- alpha-elemental iron, substitutional cobalt, 1 of 32 replaced: DFT-r2SCAN density of states within about 0.4 eV of the Fermi level 0.675 states/eV per atom, spin polarisation near the Fermi level -55.31 %, net spin moment of the cell 82.91 μB, largest spin moment on one atom 2.793 μB
- BiSbSeTe<sub>2</sub> in R3m, #160, 2D form, 2-layer: PBE+D3(BJ) (remark: doubtful) electron affinity 4.41 eV
- CdPbSeTe (11-20) in P3m1, #156, 6.9 Å slab: PET-OMAD-S+D3(BJ) (machine-learned potential) surface energy 0.37 J/m2
- ordered Zr<sub>0.5</sub>Ti<sub>0.5</sub>Si (1 0 0) in Pmn2<sub>1</sub>, #31, 7.5 Å slab: WC work function 3.53 eV
- GeSi<sub>5</sub> in P3m1, #156: DFT-PBEsol theoretical smallest direct gap 1.374 eV
- ordered PbSnSe<sub>1.5</sub>S<sub>0.5</sub>, 2D form: PW91 (remark: doubtful) electron affinity 2.93 eV
- MgHgZnTe<sub>3</sub> (1 0 0) in Imm2, #44, 4.5 Å slab: HSE06@PBE theoretical smallest direct gap 2.492 eV
- ThCoGa<sub>4</sub> in Cmcm, #63: DFT-PBEsol theoretical band gap 0.00 eV; vs observed: band gap 0 eV (metallic, no gap)
- LaNiSi in I4<sub>1</sub>md, #109: DFT (LDA) volume 19.2 Å³/atom
- SnPtS<sub>4</sub> in P3m1, #156, bismuth dopant on a tin site (site 1 of 2), 1 of 6 replaced: PBE+D3(BJ) substitution energy 1.32 eV
- ThRu<sub>2</sub>Ge<sub>2</sub> (1 0 0) in I4/mmm, #139, 6.4 Å slab: r2SCAN+D3(BJ)+SOC density of states within about 0.2 eV of the Fermi level 0.791 states/eV per atom
- cubic rubidium hexafluorogermanate in Fm-3m, #225: HSE06@PBE theoretical band gap 8.24 eV